Calculated properties

| Compound | Space group | System | Theory | Remark | Result | experiment |
|---|---|---|---|---|---|---|
| orthorhombic CaGa2O4 (calcium gallate) | Cmcm, no. 63 | - | r²SCAN | - | cell volume per atom 10.4 Å³/atom | CaGa2O4 (P21/c): volume 13.29 Å³/atom (diffraction) |
| monoclinic Ti7Rh10Ga3 (001) surface | Cm, no. 8 | - | RPBE | - | DFT-RPBE adsorption energy E_ads of O -0.61 eV; ΔE_ads(OH) at the RPBE level -1.11 eV; RPBE-calculated ΔE_ads(O) − ΔE_ads(OH) 0.50 eV | - |
| LaCuGe | P-6m2 | - | r²SCAN | - | ΔEf -0.72 eV atom⁻¹ | - |
| orthorhombic Li2Tl2GeS4 | C222, no. 21 | - | a fit to the RPA's screening (on r2SCAN's bands) | - | screening wave vector 1.17 Å⁻¹ | - |
| triclinic Te16O33 | P1, no. 1 | - | r2SCAN+rVV10 | - | self-trapping energy EST of a hole 1.29 eV; hole polaron level above the VBM 2.45 eV | - |
| orthorhombic BaIrAs2 (010) surface | Cmcm, no. 63 | - | r²SCAN | - | γ_surf 0.56 J/m² | - |
| orthorhombic SrCaSn | Pnma, no. 62 | - | r2SCAN+rVV10 | - | ΔEf -0.82 eV atom⁻¹ | - |
| Y2Ta3Ge4 | P21/c | - | r²SCAN | - | incompressibility 145 GPa | - |
| tetragonal Ti2Ru2Pt2Al | I4/mmm, no. 139 | - | r²SCAN | - | incompressibility 216 GPa | - |
| hexagonal Ta2MoN3 | P-62m, no. 189 | - | r²SCAN | - | density 13.10 g/cm3; decomposition energy ΔEd (compound minus competing phases) 66 meV per atom; cohesive energy 7.01 eV atom⁻¹; total DOS at the Fermi energy 0.47 per eV per atom | - |
| monoclinic TaPd10Cu4 | C2/m, no. 12 | - | r²SCAN | - | shear modulus 56 GPa; elastic modulus (E) 154 GPa | - |
| monoclinic LiAl5Sb4Te2 | C2, no. 5 | - | the study of doping limits (r2SCAN+rVV10, against HSE06's band edges) | - | p-type doping limit above the VBM 0.74 eV; doping limit (lesser of n-type and p-type) 0.59 eV | - |
| Mg6Cu16Si7 | Fm-3m | - | r²SCAN | - | cell volume per atom 13.4 Å³/atom | volume 13.63 Å³/atom (diffraction) |
| rhombohedral Na2BiSbO6 | R3, no. 146 | - | HSE | - | theoretical band-gap energy 3.33 eV | - |
| orthorhombic ZnGeN2 (zinc germanium nitride) | Pca2_1, no. 29 | (101) slab | r²SCAN | may be polar | γ_surf 2.28 J/m² | - |
| rhombohedral Ca3MoO6 (11-20) surface | R-3, no. 148 | - | r²SCAN | - | γ_surf 0.95 J/m² | - |
| monoclinic Y2BeAlBO7 | P2_1, no. 4 | - | PBEsol ΔSCF, scaled to measurement | - | estimated energy of the first Ce³⁺ 4f–5d absorption band 3.20 eV | - |
| tetragonal ZnSnP2 (zinc tin phosphide) | P-42c, no. 112 | - | r²SCAN | - | cell volume per atom 22.6 Å³/atom | - |
| rhombohedral RbCu2Ga3O6 | R-3m, no. 166 | - | r²SCAN | - | incompressibility 151 GPa | - |
| trigonal RbHf9N10 | P-3m1, no. 164 | - | r²SCAN | - | ΔEf -1.78 eV atom⁻¹ | - |
| rhombohedral CuZnSc2GaO6 | R3m, no. 160 | - | r²SCAN | - | incompressibility 173 GPa | - |
| trigonal LiGdMg10Se12 | P3m1, no. 156 | - | r²SCAN | - | cell volume per atom 21.0 Å³/atom | - |
| orthorhombic LuAcS3 | Pnma, no. 62 | - | r2SCAN+rVV10 | - | incompressibility 78 GPa | - |
| Zr2Si3 | Pmma | (103) surface | r²SCAN | - | γ_surf 1.73 J/m² | - |